Simulation summary

According to DFT (PBEsol), rock-salt NiO (remark: not the ground state) has a D(E) averaged from about 0.2 eV below to about 0.2 eV above EF of 0.870 states/eV per atom, a mean Fermi speed of 3.622 10⁵ m/s, a DOS spin polarization near EF of -20.33 %, a G_VRH of 52.91 GPa, a Young's modulus (Voigt–Reuss–Hill average) of 145.1 GPa and a second-order elastic constant C11 of 269.3 GPa. Experiment gives it a shear modulus of 90.8 GPa (at 298 K, from the elastic constants), a Young's modulus of 220 GPa (298 K, fully dense) and a C11 of 270 GPa.